DFT results

formula	symmetry	case	theory	remark	result	experiment
copper zirconium antimonide CuZr2Sb3	P-4m2, #115	-	PET-OMAD-S (machine-learned potential)	-	GH 42.40 GPa; Young's modulus E in the Hill approximation 110.5 GPa; second-order elastic constant C11 133.5 GPa; second-order elastic constant C12 70.32 GPa; second-order elastic constant C13 70.13 GPa; second-order elastic constant C33 158.4 GPa	-
silver bismuth gallium sulfide Ag2BiGaS4	I-42m, #121	lattice fixed to that of Ag2InGaS4	HSE06	-	calculated energy band gap 1.25 eV	-
tantalum pentoxide	C2/m, #12	-1.2% strain applied along the [100] axis	PBEsol	-	E_strained − E_unstrained 0.461 meV/atom; σ_uniaxial (tensile > 0) -0.378 GPa	-
chromium nickel gallium carbide Cr4NiGaC2	P-6m2, #187	+1.5% strain applied along the [11-20] axis	PBEsol	-	calculated energy band gap 0.00 eV	-
HSbSe2	C2/m, #12	-	HSE06+D3	-	calculated direct band gap 1.832 eV; median of the optical transition energies 4.450 eV	-
NbIrGa5	P4/mmm	-	HSE06	-	DOS within ~0.2 eV of EF 0.319 states/eV per atom	-
barium lithium hafnium selenide BaLi2HfSe4	I-42m, #121	-	PBEsol	-	me* 0.76 m_e	-
magnesium ruthenium cobalt carbide MgRuCo2C	P4/mmm, #123	+1.5% biaxial strain parallel to (001)	PBEsol	-	DOS within ~0.2 eV of EF 0.979 states/eV per atom; spin polarization near EF -66.45 %; maximum site-projected spin moment 0.906 μB; magnetocrystalline anisotropy energy E_MCA (positive favors an easy axis) -0.074 meV/atom; magnetocrystalline anisotropy energy density (positive for an easy axis) -1.028 MJ/m³; orbital contribution to the magnetic moment of the most magnetic element 0.022 μB	-
HgZn4S2Te3	R3m, #160	-	PET-OMAD-S (machine-learned potential)	without LO-TO splitting	highest Γ-point phonon frequency 316 cm-1	-
C14H20MnN2O10	P-1, #2	-	GW (G0W0@r2SCAN)	-	calculated energy band gap 4.90 eV	-
Ti3Ni2Cu	P-3m1	-	MACE-MPA-0 (machine-learned potential)	-	B0 136 GPa	-
C14H14N4O6	P-1	at 1.5 GPa	r2SCAN+D3(BJ)	without LO-TO splitting	highest Γ-point phonon frequency 3451 cm-1	-
ZrGe5N8	I-4, #82	-	r²SCAN	-	cell volume per atom 12.1 Å³ per atom	-
zirconium platinum selenide ZrPt2Se6	C2/m, #12	+1.2% biaxial strain parallel to (001)	PBEsol0	-	calculated energy band gap 1.57 eV	-
CaAgTeF	P4/nmm, #129	+1% strain applied along the [001] axis	HSE06	-	cell volume per atom 21.1 Å³ per atom	-
LiAg4Zn4	I4/mmm	-	HSE06	-	calculated energy band gap 0.00 eV	-
LaNiO6I	P312	-	r²SCAN	-	B0 135 GPa	-
barium strontium palladium telluride Ba3SrPd4Te4	C2, #5	-	PBEsol	doubtful: the gap is so narrow that the bands may be inverted	hole effective mass (harmonic mean over directions) 0.402 m_e	-
La2AgAuO4	P-1	-	r2SCAN-L	-	calculated direct band gap 2.015 eV	-
Ir-Au-Cd-In compound IrAuCd2In2	P4/mmm, #123	-	PBEsol	-	cell volume per atom 21.9 Å³ per atom	-
TaTi3C4	Pm-3m	-	r²SCAN	-	DOS within ~0.2 eV of EF 0.193 states/eV per atom; GH 206.3 GPa; Young's modulus E in the Hill approximation 498.4 GPa; second-order elastic constant C11 566.9 GPa; second-order elastic constant C12 143.4 GPa; second-order elastic constant C44 202.7 GPa	-
Co-Pd compound Co3Pd5	P4/mmm, #123	-3% biaxial strain parallel to (001)	PBEsol	doubtful	E_strained − E_unstrained 21.66 meV/atom	-
Cs2UO2Cl4	C2/m	-	r²SCAN	without LO-TO splitting	highest Γ-point phonon frequency 910 cm-1	highest zone-centre phonon = 922 cm⁻¹ (infrared spectroscopy)
Mg-Sc-Ir compound MgScIr4	F-43m, #216	-1% strain applied along the [111] axis	r2SCAN+SOC	-	DOS within ~0.2 eV of EF 0.869 states/eV per atom	-
gold gallium chloride AuGaCl4	P-1, #2	-	r2SCAN+D3(BJ)	doubtful	hole effective mass (harmonic mean over directions) 4.033 m_e	-
niobium molybdenum sulfide NbMoS4	-	sheet, isotropic in-plane strain of +4%	SevenNet-l3i5 (machine-learned potential)	-	E_strained − E_unstrained 42.13 meV/atom; mean normal membrane stress (tension positive) 5.117 N/m	-
Sc-Mn-Co compound Sc2MnCo3	P-3m1, #164	lattice fixed to that of Sc2MnRh3	r²SCAN	-	magnetic moment per atom 0.87 μB per atom	-
copper aluminum gallium oxide Cu2AlGaO4	R-3m, #166	-	PBEsol	-	second-order elastic constant C33 538.7 GPa; second-order elastic constant C44 34.98 GPa; Hill-averaged Poisson ratio 0.319; isotropic aggregate VP 6.861 km/s; vt (polycrystal) 3.534 km/s; Debye temperature from elastic constants 539.8 K	-
TiIrCoAl	F-43m	-	r²SCAN	-	DOS within ~0.2 eV of EF 0.269 states/eV per atom; Fermi velocity averaged over the Fermi surface 4.665 10⁵ m/s; spin polarization near EF 99.89 %; GH 107.3 GPa; Young's modulus E in the Hill approximation 274.9 GPa; second-order elastic constant C11 308.0 GPa	-
hafnium zirconium platinum antimonide Hf3Zr3PtSb2	P-62m, #189	-1% biaxial strain parallel to (0001)	r²SCAN	-	strain perpendicular to the (0001) plane 0.979 %	-
MnCoPd2	C2/m	on the lattice of MnCoNi2	PBEsol	doubtful	magnetic moment per atom 0.07 μB per atom	-
Nb-Cr compound Nb5Cr	Cmmm, #65	-2% biaxial strain parallel to (001)	SevenNet-l3i5 (machine-learned potential)	-	E_strained − E_unstrained 7.006 meV/atom; direction-averaged in-plane stress σip (positive for tension) -3.148 GPa	-